First-principles data

formula, symmetry, system, functional, remark, result, experiment
SnTcSb10As12Te36, Pm, -, r2SCAN+rVV10, -, ΔE_f -0.05 eV atom⁻¹, -
Si3P4, "I-42m, no. 121", carriers: electrons, "PBEsol, with HSE06's band energies", -, acoustic-phonon resistivity share ρ_ac/ρ for electrons (nearest 5%) 25 %; conduction-band density-of-states mass from the HSE06 band structure 1.05 m_0, -
LiAl7O2N6, Pmc21, -, r²SCAN, -, compression modulus 171 GPa, -
Rb2Sr2Nb3O10, I4/mmm, (001) surface, r2SCAN+rVV10, -, surface energy 0.26 J/m², -
ZnSiP2, "P-4m2, no. 115", -, r²SCAN, -, elastic shear modulus 59 GPa; Young's modulus 146 GPa, -
TlAuS2, "P4bm, no. 100", -, HSE06, -, V/N 26.3 Å³ per atom, -
Pr3RhTe4, I-42d, -, r2SCAN+rVV10, -, ΔE_f -1.56 eV atom⁻¹, -
BaLaZr3Os2SnS, "I4/mmm, no. 139", -, r²SCAN, -, V/N 25.2 Å³ per atom, -
B4As3P, "P63mc, no. 186", -, r2SCAN+rVV10, -, mass density 4.75 g/cm3; signed distance to the hull of all other phases (positive above) 27 meV per atom; cohesive energy 4.94 eV atom⁻¹, -
ZrSnSe3, "R-3, no. 148", -, rev-vdW-DF2, -, calculated energy gap 0.35 eV, "ZrSnSe3 (orthorhombic needle-like phase, Pnma): band gap 1.07 eV (powder, diffuse reflectance)"
Mg2HgTe3(3 1 0), "Cmc21, no. 36", -, r2SCAN+rVV10, -, surface energy 0.35 J/m², -
NaSc5N5, P4/mmm, -, r²SCAN, the magnetic order is undecided, largest atomic magnetic moment 0.06 Bohr magnetons; volume magnetization μ_0M 0.06 T; absolute value of the spin polarization at E_F 32 %, -
scheelite-type BaWO4, -, -, HSE06, -, calculated direct band gap 6.39 eV; calculated fundamental gap including spin–orbit effects 6.29 eV, -
Pd2Sc23Ga7O48, "P1, no. 1", -, HSE06, -, V/N 11.4 Å³ per atom, -
Fe3CoAl4(1 0 1), "P4/mmm, no. 123", -, r²SCAN, -, surface energy 2.36 J/m², -
TiBi2, "Fddd, no. 70", -, r²SCAN, -, elastic shear modulus 39 GPa; Young's modulus 100 GPa, -